Crystal, Space group, Case, Functional, Remark, Result, experiment
titanium niobium aluminum carbide Ti3Nb3Al2C4, P-3m1, -, PET-OMat-S (machine-learned potential), -, volume per atom 13 A^3/atom, -
TiTaC2, P4/mmm, -, LDA (VWN), -, D(E) averaged from about 0.2 eV below to about 0.2 eV above EF 0.307 states/eV per atom; ⟨vF⟩ 6.753 10⁵ m/s, -
titanium cobalt germanide TiCoGe, P-62m, (11-20) in-plane biaxial strain of +1.2%, PBE, -, net spin moment 0.1 Bohr magnetons per atom, -
VSSe, P3m1, -, r2SCAN, doubtful, net spin moment 0.3 Bohr magnetons per atom, -
F9 Mn2 O3 V2, P1, -, PBE+U, -, formation energy -2.7 eV/atom, -
MgZn3O4, P3m1, +1.2% biaxial strain in the (11-20) plane, PBEsol, -, wavenumber of the lowest-lying optical phonon at the Brillouin zone centre (negative if imaginary) 69.46 cm⁻¹, -
HgZnTe2, R3m, on the lattice of CdZnTe2, PBE0, -, calculated minimum direct energy gap 1.557 eV, -
cesium silver oxide CsAgO, I4/mmm, (001) in-plane biaxial strain of +2%, PET-MAD-S 1.6 (machine-learned potential), -, volume per atom 28 A^3/atom, unstrained CsAgO (I4/mmm): volume 26.96 Å³/atom (diffraction)
MoSeTe, -, "sheet, +0.75% uniaxial strain in its plane, at right angles to a shortest lattice vector", HSE06@PBE, -, calculated VBM–CBM gap 1.7 eV, -
bismuth gallium telluride BiGaTe3, -, sheet, rSCAN, doubtful, electron affinity (EA) 4.1 eV, -
lanthanum iron aluminum oxide La2FeAlO6, Fm-3m, at a pressure of 6 GPa, PBEsol, "doubtful: the cells may be in different spin or electronic states, so their differences needn't come from the stated change", a 7.555 Å; theoretical density 7.034 g/cm3; average nearest-neighbor distance ⟨dNN⟩ 2.026 Å; minimum distance from La to its nearest neighbors 2.671 Å; maximum first-shell La–neighbour separation r_max 2.671 Å; change in cell volume -4.658 %, -
Ag1 I1 O4, I-42m, (001) in-plane biaxial strain of +1%, SCAN, -, calculated minimum direct energy gap 0.850 eV, -
Mg3Zn2O5, R-3m, -, PBE, -, a 3.031 Å; lattice constant c 37.09 Å; theoretical density 4.788 g/cm3; average nearest-neighbor distance ⟨dNN⟩ 2.135 Å; minimum distance from O to its nearest neighbors 2.119 Å; maximum first-shell O–neighbour separation r_max 2.166 Å, -
MoTa2 intermetallic, P-3m1, keeping the NbTa2 lattice, r2SCAN, -, D(E) averaged from about 0.2 eV below to about 0.2 eV above EF 0.968 states/eV per atom, -
As1 B6 N5, Cm, -, r2SCAN, -, shear modulus (VRH average) 266.4 GPa; modulus of elasticity (Hill average) 613.5 GPa; VRH Poisson's ratio 0.151; empirically estimated Vickers hardness 40.23 GPa; polycrystalline longitudinal sound velocity 12.58 km s⁻¹, -
lead zirconium tin selenide Pb2ZrSnSe6, Cm, [100]–[010] shear strain: +1.5%, r2SCAN, -, orientationally averaged effective hole mass (harmonic average) 1.059 m_0; E(ε) − E(0) 0.257 meV/atom; shearing stress (τ) 0.160 GPa, -
mercury bromide HgBr2, P4_2/nmc, (001) in-plane biaxial strain of -3%, LDA, -, E(ε) − E(0) 3.170 meV/atom; half-trace of the in-plane stress tensor (compression negative) -0.562 GPa, -
ordered Sn0.75Si0.25O2, Immm, -, PBE, -, orientationally averaged effective hole mass (harmonic average) 1.451 m_0, -
manganese iron cobalt boride MnFe2CoB2, Cm, (001) in-plane biaxial strain of +1.6%, r2SCAN, -, calculated VBM–CBM gap 0.0 eV, -
lead zirconium oxide PbZrO3, Amm2, (001) in-plane biaxial strain of +1%, PET-MAD-S 1.6 (machine-learned potential), -, E(ε) − E(0) 2.452 meV/atom; half-trace of the in-plane stress tensor (compression negative) 2.662 GPa, -
Ge1 Hf1 O4, Pc, -, LDA, -, electron effective mass 0.57 m_0, -
CaSn intermetallic, Cmcm, -, PET-OMat-S (machine-learned potential), -, formation energy -0.7 eV/atom, formation enthalpy -0.824 eV/atom (298 K)
Li2CuBi intermetallic, Fm-3m, -, PBE, -, formation energy -0.2 eV/atom, -
manganese tin tantalum oxide MnSnTa2O8, C2/m, -, PBE, -, net spin moment 0.4 Bohr magnetons per atom, -